DFT results

With PBEsol, we obtain for cubic strontium fluoride a volumetric mass density of 4.348 g/cc, a mean NN distance of 2.498 Å, a unit-cell parameter a of 5.768 Å and a mean Sr-site bond distance (CN = 8) of 2.498 Å. Experimentally, it has a density of 4.277 g/cm³ (cubic, single crystal, 300 K) and a = 5.8 Å. Calculations on TiTaGe2 in Pmmm with PBEsol yield a volumetric mass density of 9.798 g/cc, a mean NN distance of 2.755 Å, a unit-cell parameter a of 3.350 Å, a cell parameter along the b axis of 3.371 Å, a lattice constant c of 5.614 Å and a mean Ge-site bond distance (CN = 12) of 2.866 Å. With PBEsol, we obtain for hexagonal lanthanum monosulfide in P6_3/mmc a volumetric mass density of 5.652 g/cc, a mean NN distance of 2.937 Å, a unit-cell parameter a of 3.985 Å, a lattice constant c of 7.304 Å and a mean S-site bond distance (CN = 6) of 2.937 Å. As measured, LaS (cubic, Fm-3m) has a density of 5.75 g/cm³. Calculations on cubic ordered Zn0.25Hg0.75S in P-43m with PBEsol yield a volumetric mass density of 6.960 g/cc, a mean NN distance of 2.414 Å, a unit-cell parameter a of 5.746 Å, a mean bond length at the Zn site for 4-fold coordination of 2.337 Å and a mean bond length at the Hg site for 4-fold coordination of 2.543 Å. With PBEsol, we obtain for cubic ordered AlAs0.25P0.75 in P-43m a volumetric mass density of 2.719 g/cc, a mean NN distance of 2.385 Å, a unit-cell parameter a of 5.522 Å, a mean bond length at the As site for 4-fold coordination of 2.433 Å and a mean bond length at the P site for 4-fold coordination of 2.378 Å. With PBEsol, we obtain for orthorhombic Si2As2O in Cmc2_1 a volumetric mass density of 3.734 g/cc, a mean NN distance of 1.944 Å, a unit-cell parameter a of 10.40 Å, a cell parameter along the b axis of 6.312 Å, a lattice constant c of 6.017 Å and a mean As-site bond distance (CN = 3) of 2.373 Å. Calculations on ZrW2 in Fd-3m (-0.5% biaxial strain in the (110) plane) with PBEsol yield a volumetric mass density of 14.08 g/cc, a mean NN distance of 2.821 Å, a smallest first-neighbour distance of tungsten of 2.666 Å, a longest W bond length in the first coordination shell of 2.692 Å and a strain component in the direction normal to (110) of 0.475 %. Experimentally, unstrained ZrW2 (Cu2Mg type, Fd-3m) has a density of 14.31 g/cm³. With PBEsol, we obtain for Hf2ZrC3 in P-3m1 a volumetric mass density of 10.82 g/cc, a mean NN distance of 2.309 Å, a unit-cell parameter a of 3.272 Å, a lattice constant c of 8.013 Å and a mean Zr-site bond distance (CN = 6) of 2.328 Å.